{"compound": "RbGdW2O8", "space_group": "C2/c", "method": "PBE+U", "largest local magnetic moment (spin contribution) [μB]": 6.840}
{"compound": "intermetallic Pt2ZnAg", "space_group": "P4/mmm", "method": "DFT (PBEsol)", "B0 [GPa]": 197}
{"compound": "Sc2CO", "space_group": "R-3m", "system": "-0.8% biaxial strain in the (0001) plane", "method": "r2SCAN meta-GGA", "V/N [Å^3/atom]": 11.9}
{"compound": "thorium chromium boride (ThCr2B6)", "space_group": "Immm", "system": "uniaxial strain ε = -2% along [001]", "method": "r2SCAN meta-GGA", "maximum distance from Th to its first-shell neighbors [Å]": 3.531, "average transverse strain [%]": 0.419}
{"compound": "GeS", "system": "2D slab", "method": "DFT-LDA", "calculated direct band gap [eV]": 1.438}
{"compound": "barium strontium oxide (BaSrO2)", "space_group": "R-3m", "method": "PBE+D3(BJ)", "remark": "doubtful: the cell is unstable against strain in DFT", "C11 [GPa]": 58.45, "C12 [GPa]": 20.93, "C13 [GPa]": 23.32, "C33 [GPa]": 144.3, "C44 [GPa]": -43.14}
{"compound": "TlTiOSe", "space_group": "Pmm2", "method": "HSE06 hybrid DFT", "remark": "doubtful: the k-mesh, or the interpolation on it, may be too coarse", "net magnetization [μB/atom]": 0.15}
{"compound": "niobium platinum silicide (NbPt2Si3)", "space_group": "Pmc2_1", "method": "PET-OMat-S (machine-learned potential)", "minimum optical phonon frequency ω_min at the Γ point (imaginary modes negative) [1/cm]": 31.59}
{"compound": "Zn3SSeTe", "space_group": "P3m1", "system": "(11-20)-plane biaxial strain: -1.5%", "method": "DFT (PBE)", "reciprocal of the direction-averaged inverse hole effective mass [m0]": 0.259, "E_strain [meV atom⁻¹]": 3.999, "half-trace of the in-plane stress tensor (compression negative) [GPa]": -1.564}
{"compound": "cesium rhenium chloride (Cs2ReCl6)", "space_group": "Fm-3m", "method": "DFT (PBEsol)", "lattice constant a [Å]": 10.21, "D_calc [g/cm3]": 4.144, "avg. NN distance rNN [Å]": 2.636, "observed": "a = 10.151 Å (7 K, powder X-ray diffraction)"}
{"compound": "WS3", "space_group": "P4/nmm", "method": "r2SCAN meta-GGA", "remark": "doubtful: it includes the strain energy of another functional's geometry", "structural energy difference relative to the P6/mmm form [meV atom⁻¹]": -56.33}
{"compound": "MnFeCo6", "space_group": "P4/mmm", "method": "DFT-LDA", "lattice constant a [Å]": 3.391, "c [Å]": 6.788, "D_calc [g/cm3]": 9.881, "avg. NN distance rNN [Å]": 2.388}
{"compound": "thortveitite-type In2Si2O7", "system": "(001)-plane biaxial strain: +2%", "method": "DFT (PBEsol)", "effective mass of electrons [m0]": 0.34}
{"compound": "cobalt nickel silicide (CoNiSi4)", "space_group": "R-3m", "system": "(0001)-plane biaxial strain: -1%", "method": "GFN1-xTB (tight binding)", "E_strain [meV atom⁻¹]": 1.576, "half-trace of the in-plane stress tensor (compression negative) [GPa]": -1.931}
{"compound": "cobalt vanadium selenide (CoVSe4)", "space_group": "Cmmm", "system": "7.5 GPa", "method": "DFT-LDA", "V/N [Å^3/atom]": 17.1}
{"compound": "strontium platinum palladium arsenide (Sr2PtPd3As4)", "space_group": "Cm", "system": "(001)-plane biaxial strain: +2.4%", "method": "DFT (PBE)", "lattice constant a [Å]": 11.44, "lattice constant b [Å]": 4.583, "c [Å]": 8.913, "D_calc [g/cm3]": 7.718, "avg. NN distance rNN [Å]": 2.693, "d_min(Pt–first shell) [Å]": 2.514}